Computed values

## BiS$_2$ in C2/m, lead-for-bismuth substitution (Pb$_\text{Bi}$) (site 1 of 2), site fraction 1/12
r2SCAN+rVV10 results
computed widest gap near the Fermi level: 1.193 eV
computed gap between filled and empty levels: 0.000 eV
experiment: undoped BiS2 (C2/m): optical gap 1.1 eV (at an unstated temperature, by UV-Vis-NIR spectroscopy)

## CuInBrI$_3$ in P1
vdW-DF3-opt1 results
computed widest gap near the Fermi level: 1.263 eV
computed gap between filled and empty levels: 1.263 eV

## Cu$_2$O in Pn$\bar{3}$m, rhodium-for-copper substitution (Rh$_\text{Cu}$), site fraction 1/16
DD-RSH-CAM results
computed widest gap near the Fermi level: 1.689 eV
computed gap between filled and empty levels: 1.689 eV
experiment: undoped Cu2O (Pn-3m): band gap 2.1 eV (298 K)

## Pt$_2$SSe$_3$, neutral selenium monovacancy (V$_\text{Se}$) (site 2 of 6) in a sheet, supercell size: 36 atoms
PBEsol results
computed widest gap near the Fermi level: 0.574 eV
computed gap between filled and empty levels: 0.574 eV

## TlSnCl3 in R3c
revM06 results
computed widest gap near the Fermi level: 5.026 eV
computed gap between filled and empty levels: 5.026 eV

## La$_2$Zr$_2$O$_7$ in Fd$\bar{3}$m, silicon-for-oxygen substitution (Si$_\text{O}$) (next to 4 La), site fraction 1/28
HSE06 results
computed widest gap near the Fermi level: 2.914 eV
computed gap between filled and empty levels: 2.290 eV

## Ba$_7$Sr$_4$Ca in P$\bar{3}$m1, yttrium-for-strontium substitution (Y$_\text{Sr}$) (site 1 of 2), site fraction 1/16
B3LYP results
remark: doubtful
computed widest gap near the Fermi level: 0.496 eV
computed gap between filled and empty levels: 0.496 eV
net spin moment of the cell: 3 μB
largest spin moment on one atom: 0.299 μB

## Rb2AcLaS4 in P2/m, Sb substituting for S (next to 2 Ac, 1 La and 3 Rb), 1 in 16
HSE06 results
computed widest gap near the Fermi level: 1.360 eV
computed gap between filled and empty levels: 0.979 eV
net spin moment of the cell: 1 μB
largest spin moment on one atom: 0.545 μB

## InGaZnO4 in R3m, Mn substituting for Ga, 1 in 4
HSE06 results
computed widest gap near the Fermi level: 3.004 eV
computed gap between filled and empty levels: 3.004 eV
net spin moment of the cell: 4 μB
largest spin moment on one atom: 3.462 μB
experiment: undoped InGaZnO4 (R-3m): band gap 3.27 eV (powder, optical gap)

## Ba2BiTaO6 in C2/m, Nb substituting for Bi, 1 in 4
PBE0 results
remark: doubtful
computed widest gap near the Fermi level: 2.010 eV
experiment: Ba2BiTaO6 (R-3): band gap 3.2 eV (film, 40 nm, optical absorption)

## In$_3$AlAs$_4$ in R3m
HISS results
computed widest gap near the Fermi level: 1.242 eV
computed gap between filled and empty levels: 1.242 eV

## WO$_3$ in P2$_1$2$_1$2$_1$, molybdenum-for-tungsten substitution (Mo$_\text{W}$), site fraction 1/8
HISS results
remark: doubtful: the cells may differ in a second way, such as a distortion that only some of them made, so their differences needn't come from the stated change
computed widest gap near the Fermi level: 3.558 eV
computed gap between filled and empty levels: 3.558 eV
experiment: undoped WO3 (P21/c): band gap 2.68 eV (bulk)

## α-Ga$_2$O$_3$ in R$\bar{3}$c
GW (G₀W₀@r2SCAN) results
computed widest gap near the Fermi level: 4.986 eV
computed gap between filled and empty levels: 4.986 eV
experiment: band gap 5.1 eV (α, corundum)

## Cd$_8$S$_7$Se in P3m1
mBJ results
computed widest gap near the Fermi level: 2.211 eV
computed gap between filled and empty levels: 2.211 eV

## Rb$_2$LiAsO$_4$ in Cmc2$_1$, fluorine-for-oxygen substitution (F$_\text{O}$) (site 3 of 3), site fraction 1/24
HSE06 results
computed widest gap near the Fermi level: 2.261 eV
computed gap between filled and empty levels: 2.261 eV
net spin moment of the cell: 1 μB
largest spin moment on one atom: 0.190 μB

## Ti$_2$MnF$_9$ in P$\bar{3}$m1, zirconium-for-titanium substitution (Zr$_\text{Ti}$), 25% Zr substitution
HSE06 results
computed widest gap near the Fermi level: 1.687 eV
computed gap between filled and empty levels: 1.606 eV
net spin moment of the cell: 12 μB
largest spin moment on one atom: 4.434 μB